Simulation summary

crystal	space group	case	functional	remark	heat of formation [eV atom⁻¹]	experiment
Cd2Sr3O5	Immm, #71	-	r2SCAN	-	-2.17	-
GeSi10C3	R3m	-	SOGGA	doubtful: it includes the strain energy of another functional's geometry	0.62	-
Mg4Zn2Se5Te	P3m1	-	BEEF-vdW	-	-1.01	-
Al4CoPt5	P4/mmm, #123	-	LDA	doubtful: it includes the strain energy of another functional's geometry	-0.74	-
BaAsO3	Fm-3m, #225	-	r2SCAN	-	-2.06	-
Au2Cs3I	C2/c, #15	-	PET-MAD-S 1.6 (machine-learned potential)	-	-0.82	-
SnY4PTe2	Imma, #74	C2/m order with 46% unlike pairs	r²SCAN+SOC	doubtful: it includes the strain energy of another functional's geometry	-1.53	-
RaSr2Hg6As6	P-31m	-	PET-MAD-S 1.6 (machine-learned potential)	-	-0.45	-
VWSTe3	P3m1, #156	-	r²SCAN+rVV10	-	-0.40	-
RhKGeS4	Imma, #74	-	MACE-MPA-0 (machine-learned potential)	-	-0.44	-
WMnZr10	P-1, #2	-	HSE06	doubtful: it includes the strain energy of another functional's geometry	0.20	-
Ga4CuCo5	P4/mmm, #123	-	PBEsol	-	-0.20	-
CaAuGa6	P4/mmm	-	MS-PBEl	doubtful: it includes the strain energy of another functional's geometry	-0.36	-
BiLa5Se4	I4/m, #87	-	vdW-DF-C09	doubtful: it includes the strain energy of another functional's geometry	-1.83	-
orthorhombic calcium zirconium trioxide	Pnma, #62	-	r2SCAN	-	-3.64	formation enthalpy -1767 kJ/mol (298 K, Kubaschewski's thermochemical tables)
Zr4CoPt3Ge4	Pm	-	r2SCAN	-	-0.97	-
Ni3Cr	Pmmn, #59	-	TM	doubtful: it includes the strain energy of another functional's geometry	0.03	-
Al4CuIr3	I4/mmm, #139	I4/mmm order with 50% unlike pairs	LDA	doubtful: it includes the strain energy of another functional's geometry	-0.83	-
ZnPt6Re	P4/mmm, #123	-	r2SCAN	-	-0.20	-
K2UO4 (potassium monouranate)	Cmmm, #65	-	r²SCAN+D3(BJ)	-	-2.79	K2UO4 (I4/mmm): formation enthalpy -1921.3 kJ/mol (298 K)
Sn3MgC	Pm-3m, #221	-	PBEsol	-	0.72	-
AlIn3N3P	P3m1, #156	-	PET-OMat-S (machine-learned potential)	-	-0.15	-
CsSbN2	Fd-3m, #227	-	PBEsol	-	0.34	-
In3PAs2	Pm	Pm order with 44% unlike pairs	PBEsol	-	-0.19	-